Calculated properties

At the r2SCAN level, Na2Hg (space group P6/mmm, hexagonal) shows a formation energy of -0.13 eV/atom. According to r2SCAN, Pd5GaAs (space group P4/mmm) has a formation energy of -0.50 eV/atom. At the r2SCAN level, TiNb2 (space group P-3m1) (no spin) shows a formation energy of 0.04 eV/atom. At the r2SCAN level, NaSb(PO4)2 (space group C2/m, monoclinic) shows a formation energy of -2.12 eV/atom. At the r2SCAN level, alpha-TiNBr (space group Pmmn) shows a formation energy of -1.61 eV/atom. At the r2SCAN+rVV10 level, Mg2ScTaO6 (space group R3) shows a formation energy of -3.32 eV/atom. At the r2SCAN+D4 level, BSeBr (space group Cc, monoclinic) shows a formation energy of -0.31 eV/atom. According to r2SCAN, LuBeF5 (space group Pnma, orthorhombic) has a formation energy of -3.96 eV/atom. According to r2SCAN+rVV10, Zr2SiAs3 (space group P-4m2) has a formation energy of -0.93 eV/atom. According to r2SCAN+rVV10, TlLaGeCl6 (space group P3, trigonal) has a formation energy of -1.87 eV/atom. According to r2SCAN+rVV10, CsLiThSe3 (space group Cmcm, orthorhombic) has a formation energy of -1.83 eV/atom. According to r2SCAN+rVV10, Tl2HgGeSe4 (space group I-42m, tetragonal) has a formation energy of -0.40 eV/atom. According to r2SCAN, SrVO3F (space group Pnma, orthorhombic) has a formation energy of -3.18 eV/atom. According to r2SCAN, LaRuSi (space group P4/nmm) has a formation energy of -0.84 eV/atom. According to r2SCAN, Cd3Ga4MoO12 (space group Ia-3, cubic) has a formation energy of -1.81 eV/atom. According to r2SCAN, ZrGa2 (space group Imma, orthorhombic) has a formation energy of -0.64 eV/atom. At the r2SCAN+rVV10 level, BaMg2SnGe (space group P4/nmm, tetragonal) shows a formation energy of -0.58 eV/atom. At the r2SCAN+rVV10 level, NaGeSbTe3 (space group P3m1, trigonal) shows a formation energy of -0.36 eV/atom. At the r2SCAN+rVV10 level, S3O8 (space group Cm, monoclinic) shows a formation energy of -1.09 eV/atom. At the r2SCAN level, Heusler LiAg2In (space group Fm-3m) shows a formation energy of -0.22 eV/atom. When CrN (Fm-3m) is measured, the formation enthalpy is -117 kJ/mol (298 K, Kubaschewski thermochemical tables). According to r2SCAN, CrN (chromium(III) nitride) (space group P63/mmc, hexagonal) has a formation energy of -0.84 eV/atom. In the lab, MgWO4 (P2/c) shows a formation enthalpy of -1517 kJ/mol (298 K, Kubaschewski's thermochemical tables). According to HSE06, wolframite-type magnesium wolframate (space group P2/c, monoclinic) has a formation energy of -2.45 eV/atom. Measurements on Ni3TeO6 (R3) find a formation enthalpy of -1265 kJ/mol, or -1.311 eV/atom (powder, 298 K, transpiration vapour pressure). According to r2SCAN+U, Ni3TeO6 (trinickel tellurate) (space group R3, rhombohedral) has a formation energy of -1.26 eV/atom. According to HSE06, SrCuSb (space group P63/mmc, hexagonal) has a formation energy of -0.86 eV/atom.